When the (100) surface of SrMgAg5 (I-4m2) (10.8 Å film) is calculated with r2SCAN meta-GGA, the computed band gap is 0.00 eV.

When Zr₂O₂TeS (No. 74) is calculated with DFT-LDA, the computed band gap is 0.94 eV.

When the (110) AgAl₃ surface (No. 129) (4.1 Å thick layer) is calculated with HSE06 hybrid DFT, the computed band gap is 0.00 eV.

When the (010) surface of Ag2GeSTe2 (Cmc21) (7.3 Å film) is calculated with HSE12s, the computed band gap is 1.49 eV.

We ran HSE06 hybrid DFT on the (010) ZrSSe surface (No. 62) (7.7 Å thick layer) and found that its computed band gap is 1.70 eV. In the lab, bulk ZrSSe (alloy, P-3m1) shows a band gap of 1.32 eV (optical absorption).

When the (311) L12 ScRh₃ surface (3.5 Å thick layer) is calculated with r2SCAN+rVV10, the computed band gap is 0.00 eV.

When the (101) Sc₂S surface (No. 129) (10.1 Å thick layer) is calculated with HSE06 hybrid DFT, the computed band gap is 0.00 eV.

We ran BLYP on PtGe2 (Fm-3m) and found that its computed band gap is 0.00 eV. Measurements on PtGe2 (Pnnm) find a band gap of 0 eV (metallic, no gap).

When AgCu₂PS₄ (No. 31) is calculated with HSEsol, the computed band gap is 2.46 eV.

When Zn2Hg2SeTe3 (Cm) is calculated with HSE06 hybrid DFT, the computed band gap is 0.40 eV.

We ran WC on PbN₃Br (No. 62) and found that its computed band gap is 2.61 eV.

We ran DFT (PBEsol) on the (010) lithium platinate surface (No. 12) (9.0 Å thick layer) and found that its computed band gap is 0.00 eV. When bulk Li2PtO3 (C2/m) is measured, the band gap is 2.3 eV (UV-visible reflectance).

We ran HSE06 hybrid DFT on strontium metaniobate (No. 162) and found that its computed band gap is 5.39 eV. Experimentally, SrNb2O6 (P21/c) has a band gap of 4.18 eV (powder, UV-vis diffuse reflectance absorption edge).

When ordered KTa₀.₅Nb₀.₅O₃ (No. 225) is calculated with r2SCAN meta-GGA, the computed band gap is 2.22 eV. As measured, KTa0.5Nb0.5O3 (alloy) has a band gap of 3.6 eV.

We ran HSE06 hybrid DFT on Ag₅Al (No. 189) and found that its computed band gap is 0.00 eV.

We ran HSE06 hybrid DFT on Sb₅Se₈ (No. 216) and found that its computed band gap is 0.00 eV.

We ran optB86b-vdW on the (11-20) PbSnPo₂ surface (No. 166) (9.2 Å thick layer) and found that its computed band gap is 0.38 eV.

When the (100) Ba₂CaS₃ surface (No. 71) (4.3 Å thick layer) is calculated with HSE06 hybrid DFT, the computed band gap is 3.13 eV.

We ran DFT (PBEsol) on calcium dioxide (No. 71) and found that its computed band gap is 2.00 eV.

When the (11-20) surface of Li4ZnN2 (R-3m) (9.0 Å film) is calculated with r2SCAN meta-GGA, the computed band gap is 1.54 eV.

When a (11-20) surface slab of BaAlSnH (≈11-Å-thick layer, indices in the ordered crystal's lattice basis) is calculated with r2SCAN meta-GGA, the computed band gap is 0.43 eV.

When Cu₅PdAu₆In₄ (No. 69) is calculated with DFT (PBEsol), the computed band gap is 0.00 eV.

We ran HSE06 hybrid DFT on the (100) ZnInNO surface (No. 29) (11.7 Å thick layer) and found that its computed band gap is 1.42 eV.

When Sc4PBi3 (Cmmm) is calculated with r2SCAN meta-GGA, the computed band gap is 0.00 eV.

When cadmium monosulfide (No. 36) is calculated with BLYP, the computed band gap is 1.35 eV. In experiments on CdS (hexagonal, P63mc), the band gap is 2.42 eV.

We ran HSE06 hybrid DFT on the (11-20) surface of BaPdGe2 (R-3m) (12.8 Å film) and found that its computed band gap is 0.00 eV.

We ran r2SCAN+SOC on Sr₂Pt₂In (No. 15) and found that its computed band gap is 0.00 eV.

When the (010) surface of Ca2ZnNAs (P21/m) (7.6 Å film) is calculated with N12, the computed band gap is 1.00 eV.

When Fe4Co6AlGa (C2/m) is calculated with PBEsol+DMFT, the computed band gap is 0.00 eV.

We ran optB88-vdW on Ca₂Ir₃Rh (No. 166) and found that its computed band gap is 0.00 eV.

We ran HSE06 hybrid DFT on TaVGe (No. 74) and found that its computed band gap is 0.00 eV.

When Ca₈Y (No. 139) is calculated with r2SCAN+SOC, the computed band gap is 0.00 eV.